Computed values

CdAlSbTe in Pmn2₁, temperature: 300 by DFT-r2SCAN -> maximum directional lattice thermal conductivity at 300 K from the Boltzmann transport equation with r2SCAN 6.94 W/(m·K), direction-averaged phonon thermal conductivity of the isotopically pure crystal at 300 K from the Boltzmann transport equation with r2SCAN 5.66 W/(m·K), Γ_4ph/Γ_total of heat-carrying phonons at 300 K (r2SCAN, BTE) 15.8 %, κ-weighted median phonon MFP (r2SCAN, BTE, 300 K) 174.5 nm, BTE-calculated LTC along the a axis at 300 K using r2SCAN 6.94 W/(m·K), b-axis κl at T = 300 K obtained by solving the BTE with the r²SCAN functional 4.40 W/(m·K)
ScAlCO in R-3m, temperature: 300 by DFT-r2SCAN -> maximum directional lattice thermal conductivity at 300 K from the Boltzmann transport equation with r2SCAN 19.02 W/(m·K), direction-averaged phonon thermal conductivity of the isotopically pure crystal at 300 K from the Boltzmann transport equation with r2SCAN 18.28 W/(m·K), Γ_4ph/Γ_total of heat-carrying phonons at 300 K (r2SCAN, BTE) 3.9 %, κ-weighted median phonon MFP (r2SCAN, BTE, 300 K) 88.8 nm, BTE-calculated LTC along the a axis at 300 K using r2SCAN 19.02 W/(m·K), b-axis κl at T = 300 K obtained by solving the BTE with the r²SCAN functional 19.02 W/(m·K)
RaSn₃O₄ in P-62c by DFT-r2SCAN -> maximum directional lattice thermal conductivity at 300 K from the Boltzmann transport equation with r2SCAN 8.46 W/(m·K)
MgZn₄Se₅ in I-4, temperature: 300 by r2SCAN+rVV10 -> maximum directional lattice thermal conductivity at 300 K from the Boltzmann transport equation with r2SCAN 13.69 W/(m·K), direction-averaged phonon thermal conductivity of the isotopically pure crystal at 300 K from the Boltzmann transport equation with r2SCAN 13.95 W/(m·K), Γ_4ph/Γ_total of heat-carrying phonons at 300 K (r2SCAN, BTE) 14.1 %, κ-weighted median phonon MFP (r2SCAN, BTE, 300 K) 242.2 nm, BTE-calculated LTC along the a axis at 300 K using r2SCAN 13.69 W/(m·K), b-axis κl at T = 300 K obtained by solving the BTE with the r²SCAN functional 13.69 W/(m·K)
Mg3CdSe4 in P-43m by r2SCAN+rVV10 -> maximum directional lattice thermal conductivity at 300 K from the Boltzmann transport equation with r2SCAN 8.50 W/(m·K), increase in lattice thermal conductivity on isotopic purification at 300 K (dispersion-corrected r2SCAN) 4.3 %
Cd₃MnTe₄ in I-42m, temperature: 300 by DFT-r2SCAN (remark: without scattering by spins) -> maximum directional lattice thermal conductivity at 300 K from the Boltzmann transport equation with r2SCAN 4.99 W/(m·K), direction-averaged phonon thermal conductivity of the isotopically pure crystal at 300 K from the Boltzmann transport equation with r2SCAN 4.96 W/(m·K), BTE-calculated LTC along the a axis at 300 K using r2SCAN 4.99 W/(m·K), b-axis κl at T = 300 K obtained by solving the BTE with the r²SCAN functional 4.99 W/(m·K), lattice thermal conductivity along the c axis at 300 K (BTE, r2SCAN) 4.74 W/(m·K)
chalcopyrite lithium aluminum telluride by r2SCAN+rVV10 -> maximum directional lattice thermal conductivity at 300 K from the Boltzmann transport equation with r2SCAN 7.56 W/(m·K)
MgBeSi₂P₄ in I-4 by DFT-r2SCAN -> maximum directional lattice thermal conductivity at 300 K from the Boltzmann transport equation with r2SCAN 37.24 W/(m·K)
LiCaAs in Pnma by r2SCAN+rVV10 -> maximum directional lattice thermal conductivity at 300 K from the Boltzmann transport equation with r2SCAN 6.70 W/(m·K)
MgCdZn2Te4 in I-4, temperature: 300 by DFT-r2SCAN -> maximum directional lattice thermal conductivity at 300 K from the Boltzmann transport equation with r2SCAN 7.16 W/(m·K), direction-averaged phonon thermal conductivity of the isotopically pure crystal at 300 K from the Boltzmann transport equation with r2SCAN 7.17 W/(m·K), Γ_4ph/Γ_total of heat-carrying phonons at 300 K (r2SCAN, BTE) 18.3 %, κ-weighted median phonon MFP (r2SCAN, BTE, 300 K) 198.9 nm, BTE-calculated LTC along the a axis at 300 K using r2SCAN 7.16 W/(m·K), b-axis κl at T = 300 K obtained by solving the BTE with the r²SCAN functional 7.16 W/(m·K)
Cu2BeGeTe4 in I-42m, temperature: 300 by r2SCAN+rVV10 (remark: without scattering by electrons) -> maximum directional lattice thermal conductivity at 300 K from the Boltzmann transport equation with r2SCAN 15.58 W/(m·K), direction-averaged phonon thermal conductivity of the isotopically pure crystal at 300 K from the Boltzmann transport equation with r2SCAN 15.32 W/(m·K), BTE-calculated LTC along the a axis at 300 K using r2SCAN 15.58 W/(m·K), b-axis κl at T = 300 K obtained by solving the BTE with the r²SCAN functional 15.58 W/(m·K), lattice thermal conductivity along the c axis at 300 K (BTE, r2SCAN) 13.23 W/(m·K)
RbInTe₂ in I4/mcm by DFT-r2SCAN -> maximum directional lattice thermal conductivity at 300 K from the Boltzmann transport equation with r2SCAN 2.09 W/(m·K)
AgCuHgSiS₄ in Pc, temperature: 300 by DFT-r2SCAN -> maximum directional lattice thermal conductivity at 300 K from the Boltzmann transport equation with r2SCAN 0.71 W/(m·K), direction-averaged phonon thermal conductivity of the isotopically pure crystal at 300 K from the Boltzmann transport equation with r2SCAN 0.64 W/(m·K), Γ_4ph/Γ_total of heat-carrying phonons at 300 K (r2SCAN, BTE) 26.7 %, κ-weighted median phonon MFP (r2SCAN, BTE, 300 K) 40.9 nm, BTE-calculated LTC along the a axis at 300 K using r2SCAN 0.71 W/(m·K), b-axis κl at T = 300 K obtained by solving the BTE with the r²SCAN functional 0.52 W/(m·K)
Mg2CdZn2S5 in I-4m2 by r2SCAN+rVV10 -> maximum directional lattice thermal conductivity at 300 K from the Boltzmann transport equation with r2SCAN 10.67 W/(m·K)
ScIn3S6 in R3 by DFT-r2SCAN -> maximum directional lattice thermal conductivity at 300 K from the Boltzmann transport equation with r2SCAN 3.09 W/(m·K)
ZnAlON in Pna2₁, temperature: 300 by DFT-r2SCAN -> maximum directional lattice thermal conductivity at 300 K from the Boltzmann transport equation with r2SCAN 20.00 W/(m·K), direction-averaged phonon thermal conductivity of the isotopically pure crystal at 300 K from the Boltzmann transport equation with r2SCAN 17.39 W/(m·K), Γ_4ph/Γ_total of heat-carrying phonons at 300 K (r2SCAN, BTE) 7.7 %, κ-weighted median phonon MFP (r2SCAN, BTE, 300 K) 201.5 nm, BTE-calculated LTC along the a axis at 300 K using r2SCAN 15.20 W/(m·K), b-axis κl at T = 300 K obtained by solving the BTE with the r²SCAN functional 15.98 W/(m·K)
CuGa5Te8 in P-42m by DFT-r2SCAN -> maximum directional lattice thermal conductivity at 300 K from the Boltzmann transport equation with r2SCAN 5.05 W/(m·K)
SrCa₂UN₄ in Fmm2 by DFT-r2SCAN -> maximum directional lattice thermal conductivity at 300 K from the Boltzmann transport equation with r2SCAN 7.70 W/(m·K)
SrSn₃Te₄ in R-3m, temperature: 300 by r2SCAN+rVV10 -> maximum directional lattice thermal conductivity at 300 K from the Boltzmann transport equation with r2SCAN 1.05 W/(m·K), direction-averaged phonon thermal conductivity of the isotopically pure crystal at 300 K from the Boltzmann transport equation with r2SCAN 0.99 W/(m·K), Γ_4ph/Γ_total of heat-carrying phonons at 300 K (r2SCAN, BTE) 26.4 %, κ-weighted median phonon MFP (r2SCAN, BTE, 300 K) 2.6 nm, BTE-calculated LTC along the a axis at 300 K using r2SCAN 1.05 W/(m·K), b-axis κl at T = 300 K obtained by solving the BTE with the r²SCAN functional 1.05 W/(m·K)
BiScS₃ in R3c by r2SCAN+rVV10 -> maximum directional lattice thermal conductivity at 300 K from the Boltzmann transport equation with r2SCAN 2.98 W/(m·K)
CaMgGe₂O₆ in C2/c by DFT-r2SCAN -> maximum directional lattice thermal conductivity at 300 K from the Boltzmann transport equation with r2SCAN 7.48 W/(m·K)
chalcopyrite copper gallium sulfide in I-42d, temperature: 300 by DFT-r2SCAN -> maximum directional lattice thermal conductivity at 300 K from the Boltzmann transport equation with r2SCAN 12.00 W/(m·K), direction-averaged phonon thermal conductivity of the isotopically pure crystal at 300 K from the Boltzmann transport equation with r2SCAN 11.11 W/(m·K), Γ_4ph/Γ_total of heat-carrying phonons at 300 K (r2SCAN, BTE) 13.7 %, κ-weighted median phonon MFP (r2SCAN, BTE, 300 K) 216.6 nm, BTE-calculated LTC along the a axis at 300 K using r2SCAN 10.56 W/(m·K), b-axis κl at T = 300 K obtained by solving the BTE with the r²SCAN functional 10.56 W/(m·K) [experiment: thermal conductivity 9.3 W/(m K) (295 K)]
Ag₂MgSnS₄ in P-42m by DFT-r2SCAN -> maximum directional lattice thermal conductivity at 300 K from the Boltzmann transport equation with r2SCAN 1.27 W/(m·K)
ZnBeTe₂ in I-42d, temperature: 300 by r2SCAN+rVV10 -> maximum directional lattice thermal conductivity at 300 K from the Boltzmann transport equation with r2SCAN 17.13 W/(m·K), direction-averaged phonon thermal conductivity of the isotopically pure crystal at 300 K from the Boltzmann transport equation with r2SCAN 17.70 W/(m·K), Γ_4ph/Γ_total of heat-carrying phonons at 300 K (r2SCAN, BTE) 9.8 %, κ-weighted median phonon MFP (r2SCAN, BTE, 300 K) 203.3 nm, BTE-calculated LTC along the a axis at 300 K using r2SCAN 17.13 W/(m·K), b-axis κl at T = 300 K obtained by solving the BTE with the r²SCAN functional 17.13 W/(m·K)
CaTi₂O₅ in Pmmn by DFT-r2SCAN -> maximum directional lattice thermal conductivity at 300 K from the Boltzmann transport equation with r2SCAN 8.70 W/(m·K)
Be₂SnGeSb₄ in I-4 by DFT-r2SCAN -> maximum directional lattice thermal conductivity at 300 K from the Boltzmann transport equation with r2SCAN 23.28 W/(m·K)
Sc₂TiO₅ in Cmc2₁ by DFT-r2SCAN -> maximum directional lattice thermal conductivity at 300 K from the Boltzmann transport equation with r2SCAN 9.60 W/(m·K)
triclinic bismuth tantalate by DFT-r2SCAN -> maximum directional lattice thermal conductivity at 300 K from the Boltzmann transport equation with r2SCAN 2.40 W/(m·K)
CdSb-type zinc monoarsenide by r2SCAN+rVV10 -> maximum directional lattice thermal conductivity at 300 K from the Boltzmann transport equation with r2SCAN 3.77 W/(m·K)
rhombohedral aluminum carbide in R-3m by DFT-r2SCAN -> maximum directional lattice thermal conductivity at 300 K from the Boltzmann transport equation with r2SCAN 28.53 W/(m·K)
BaZnO2 in P3121 by DFT-r2SCAN -> maximum directional lattice thermal conductivity at 300 K from the Boltzmann transport equation with r2SCAN 3.15 W/(m·K)
AgCdAlTe₃ in Cm by DFT-r2SCAN -> maximum directional lattice thermal conductivity at 300 K from the Boltzmann transport equation with r2SCAN 2.29 W/(m·K)